Simulation summary

formula; space group; case; functional; result; measured
Y2AgGa; P4/mmm; on the lattice of Y2CuGa; MS2; "DOS within ~0.2 eV of E_F 0.637 states/eV per atom; average Fermi velocity 3.748 10⁵ m/s"; -
Al3Mn4Si; P4/mmm; (001) biaxial strain, ε = +2.25%; PBEsol+SOC; "DOS within ~0.2 eV of E_F 0.880 states/eV per atom; largest atomic spin magnetic moment 1.937 μ_B; largest magnitude of the atomic orbital moment μ_L 0.047 μ_B"; -
Pd; Fm-3m; +1.6% biaxial strain in the (110) plane, other dimensions held; HSE06 hybrid DFT; "DOS within ~0.2 eV of E_F 1.566 states/eV per atom; average Fermi velocity 3.615 10⁵ m/s; strain energy E_s 8.449 meV atom⁻¹; half-trace of the in-plane stress tensor (compression negative) 5.388 GPa"; -
Bi2Te3-type In2Te3; R-3m; +2.4% uniaxial strain parallel to [0001]; LDA+SOC; DOS within ~0.2 eV of E_F 0.381 states/eV per atom; -
BiGaCdTe; R3m; in the CdAlBiTe lattice; HSE06 hybrid DFT; DOS within ~0.2 eV of E_F 0.020 states/eV per atom; -
Ni2PtIrGe2; P4mm; -; DFT-LDA; DOS within ~0.2 eV of E_F 0.473 states/eV per atom; -
Cu2Pt; P-3m1; -; LDA (VWN)+SOC; "DOS within ~0.2 eV of E_F 0.371 states/eV per atom; average Fermi velocity 7.649 10⁵ m/s"; -
Co4N; Pm-3m; +0.8% biaxial strain in the (001) plane; rVV10; "DOS within ~0.2 eV of E_F 1.399 states/eV per atom; DOS spin polarization near E_F -81.11 %; largest atomic spin magnetic moment 1.932 μ_B; strain energy E_s 1.571 meV atom⁻¹; half-trace of the in-plane stress tensor (compression negative) 3.112 GPa"; Co4N (Pm-3m): ordered moment = 1.75 μB (film, for Co, 17 K, polarised neutron reflectivity at 0.5 T)